Ca2Ga2O5 (Ima2), substitutional Ge on the O site (4-fold site), 1 in every 20 substituted
functional: DFT (r2SCAN)
ΔE_sub: 8.90 eV

SiBi4Te7 (P-3m1), substitutional Sb on the Bi site (site 1 of 2), 1 in every 16 substituted
functional: DFT (r2SCAN)
calculated widest DOS gap near the Fermi level EF: 0.736 eV
calculated energy gap between occupied and unoccupied states: 0.736 eV

VMoO5 (P4/n)
functional: DFT (PBEsol)
average DOS within approximately ±0.4 eV of the Fermi level: 0.289 states/eV per atom
spin polarization around the Fermi energy: 11.08 %
maximum site-projected spin moment: 0.161 μ_B
experiment: ordered moment = 0.41 μB (for V, 2 K, neutron powder diffraction)

β-bismuth orthoniobate
functional: DFT (r2SCAN)
ΔHf: -2.30 eV atom⁻¹

Rb2ReI6 (Fm-3m), (111) surface, 6.5 Å film
functional: DFT (LDA)
remark: not the ground state
EA: 4.81 eV

HgTlCl (100) surface (P4/nmm), d_slab = 6.5 Å
functional: DFT (r2SCAN)
surface formation energy: 0.21 J/m²

Zn2SeTe (I-42d)
functional: DFT (PBEsol)
elastic constant C33: 79.46 GPa
elastic constant C44: 35.74 GPa
isotropic Poisson ratio (VRH): 0.302
longitudinal wave velocity of the polycrystalline aggregate: 4.065 km s⁻¹
S-wave velocity of the polycrystalline material: 2.163 km s⁻¹
θD from the mean sound velocity: 245.9 K

Zr3Ge2SiN8 (Imm2), substitutional Bi on the Zr site (6-fold site), 1 in every 6 substituted
functional: TASK
calculated widest DOS gap near the Fermi level EF: 1.260 eV
calculated energy gap between occupied and unoccupied states: 0.000 eV

La2AsSe (Pmmn), substitutional Ge on the As site, 1 in every 8 substituted
functional: DFT (PBEsol)
ΔE_sub: 1.44 eV

CuGaW2O8 (C2/c), substitutional Sn on the Ga site, 1 in every 4 substituted
functional: hybrid DFT (HSE06)
ΔE_sub: 2.33 eV

Bi2Sb2STe5, neutral Te vacancy (site 3 of 5) in a sheet, 20-atom cell
functional: HSE06@PBE
remark: doubtful
EA: 4.27 eV

Nb6WMo5 (Immm), (001) surface, 6.8 Å film
functional: DFT (LDA)
calculated band gap: 0.00 eV

Zr3Fe (110) surface (P4/mmm), d_slab = 6.8 Å
functional: DFT (PBEsol)
spin polarization around the Fermi energy: -10.63 %

SnS (P4/nmm), (001) surface, 17.2 Å film
functional: optB86b-vdW
ionisation energy: 4.42 eV
experiment: SnS (Pnma): ionisation energy = 4.71 eV (single crystal, 300 K, XPS)

PtNi3 (100) surface (I4/mmm), d_slab = 9.0 Å
functional: SevenNet-l3i5 (machine-learned potential)
surface formation energy: 2.24 J/m²

Bi2Sb2S3Te3, neutral Bi-on-Te antisite (next to 2 Bi and 1 Sb) in a sheet, 20-atom cell, from the pure elements
functional: hybrid DFT (HSE06)
remark: doubtful: it includes the strain energy of another functional's geometry
formation enthalpy: 1.08 eV